Simulation summary

HfSiO4 (space group Fmmm) | PBEsol | maximum first-shell Hf–neighbour separation r_max: 1.937 Å
WVO4 (space group Pmn2_1), +3% biaxial strain in the (010) plane | rSCAN | DOS within ~0.4 eV of E_F: 0.371 states/eV per atom | spin polarisation in the vicinity of the Fermi level: 51.14 % | largest atomic spin magnetic moment: 1.733 Bohr magnetons
GeHfCSn (space group R3m) | PET-OMAD-S (machine-learned potential) | lowest zone-center optical phonon frequency (negative if imaginary): -25.88 cm⁻¹
ordered Hf0.75Ti0.25N (space group Pmm2), -2.25% uniaxial strain along [001] | r2SCAN | DOS within ~0.2 eV of E_F: 0.284 states/eV per atom | axial stress under uniaxial loading (tensile positive): -11.52 GPa
B3 AlP, -2% biaxial strain in the (001) plane | PBEsol | calculated smallest valence-to-conduction band gap at the same k-point: 3.220 eV [measured: unstrained AlP (F-43m): smallest direct gap 3.62 eV]
NbSe2 (space group P63/mmc) | PBE+D3(BJ) | cell volume per atom: 21.3 Å³ per atom [measured: volume 21.44 Å³/atom (diffraction)]
bixbyite In2O3 (space group Ia-3) | r2SCAN (remark: doubtful) | directionally averaged hole effective mass (harmonic mean): 8.548 m_e
Al12As9SbP2 (space group Pm), +1.2% biaxial strain in the (010) plane | PBE | lattice constant a: 7.098 Å | unit cell dimension b: 8.058 Å | c-axis length: 10.04 Å | density ρ: 3.417 g/cm^3 | average nearest-neighbor distance ⟨d_NN⟩: 2.467 Å | distance from phosphorus to the closest atom in its first coordination shell: 2.421 Å
rutile NbO2 (space group P42/mnm) | LDA | heat of formation: -2.95 eV per atom [measured: formation enthalpy -797 kJ/mol (rutile type)]
ordered In0.25Ga0.75S (space group P3m1), on the lattice of InGa3Se4 | HSE06 | calculated band-gap energy: 1.41 eV
HfSSe (space group P3m1), +1.5% biaxial strain in the (0001) plane | GW (G₀W₀@LDA) | calculated smallest valence-to-conduction band gap at the same k-point: 2.388 eV
La5N4Sb (space group C2/m), -0.5% biaxial strain in the (010) plane | PET-OMat-S (machine-learned potential) | cell volume per atom: 22.6 Å³ per atom
Mg2ZnS3 (space group P-3m1) | PBE | total (electronic + ionic) dielectric constant: 30.8
In2Ga3SbAs4 (space group R3m) | SevenNet-l3i5+D3(BJ) (machine-learned potential) | G_VRH: 21.87 GPa | Young's modulus (Voigt–Reuss–Hill average): 58.05 GPa | C11: 86.47 GPa | C12: 39.25 GPa | C13: 38.88 GPa | C33: 96.20 GPa
Mg2PI (space group P3m1) | PBE (remark: without LO-TO splitting) | highest-frequency Γ mode without LO–TO splitting: 307 cm⁻¹
In2BAlN4 (space group I-4), +2% biaxial strain in the (001) plane | PBEsol | CBM effective mass: 0.20 m_e
Al3PAs2 (space group Imm2) | LDA (remark: doubtful) | CBM effective mass: 0.34 m_e
PbVO3 (space group P4mm), spins alternating (110) planes | HSE06 | largest atomic spin magnetic moment: 0.991 Bohr magnetons
GeSSe (space group P3m1) | PBE+D3 (remark: without LO-TO splitting) | highest-frequency Γ mode without LO–TO splitting: 349 cm⁻¹
MoPb2 (space group P6222) | r2SCAN | cell volume per atom: 22.1 Å³ per atom
Al2NP (space group R3m), +0.5% uniaxial strain along [1-100] | r2SCAN | cell volume per atom: 15.0 Å³ per atom
NbP (space group P6_3/mmc) | PET-OMAD-S (machine-learned potential) | G_VRH: 104.3 GPa | Young's modulus (Voigt–Reuss–Hill average): 262.0 GPa | C11: 237.6 GPa | C12: 113.7 GPa | C13: 149.3 GPa | C33: 361.3 GPa
YLuAl2O6 (space group P-3m1), -0.8% biaxial strain in the (10-10) plane | HSE06@PBE | calculated band-gap energy: 5.34 eV
HgCd2S2Se (space group P3m1) | MS2 | heat of formation: -0.48 eV per atom